compound	symmetry	case	functional	remark	result	measured
Y3Mg4Al2	C2/m	-	PET-OMat-S (machine-learned potential)	-	Voigt–Reuss–Hill shear modulus 36.11 GPa; E_VRH 86.59 GPa; ν_H 0.199; speed of sound (longitudinal, polycrystalline) 5.511 km/s; transverse sound velocity v_t of the polycrystalline aggregate 3.378 km/s; Debye temperature from elastic constants 382.9 K	-
hexagonal Se2Ti	#186	at a pressure of 3 GPa	DFT (LDA)	doubtful: the average over energy may be far from the value at the Fermi level itself, and can even change the other way	average DOS within approximately ±0.2 eV of the Fermi level 0.360 states/eV per atom	-
monoclinic HfO8Ta2Ti	#10	-	DFT (r2SCAN)	-	volume 11.8 Å3/atom	-
monoclinic C5H10N2O6	#4	at a pressure of 4 GPa	r²SCAN+D3(BJ)	without LO-TO splitting	highest phonon wavenumber at q = 0 (without LO–TO splitting) 3659 cm⁻¹	-
AsS2	P-3m1	-	HSE12s	-	average DOS within approximately ±0.2 eV of the Fermi level 0.366 states/eV per atom	-
orthorhombic CaNb2O6Sr	#31	+0.75% [010] uniaxial strain	DFT (PBEsol)	-	volume 12.5 Å3/atom	-
rhombohedral AgCo7Nb3Ti	#160	-	PET-OMat-S (machine-learned potential)	-	lowest zone-centre optic mode frequency (negative when imaginary) -50.31 cm⁻¹	-
CoAu4Cu5	P3m1	-	LAK	doubtful: it includes the strain energy of another functional's geometry	enthalpy of formation 0.15 eV per atom	-
tetragonal AgCu2SbTe4	#121	-	DFT (r2SCAN)	-	K_0 50 GPa	-
Cr3C2	Pnma	at 3 GPa	DFT (PBEsol)	-	volume 8.4 Å3/atom	Cr3C2 (Pnma) at ambient pressure: volume 8.98 Å³/atom (diffraction)
rhombohedral Se5Te2Zn7	#160	-	WC	doubtful: it includes the strain energy of another functional's geometry	enthalpy of formation -0.48 eV per atom	-
monoclinic Ba3Cu4O8Sr	#8	-	rSCAN	doubtful: it includes the strain energy of another functional's geometry	enthalpy of formation -1.88 eV per atom	-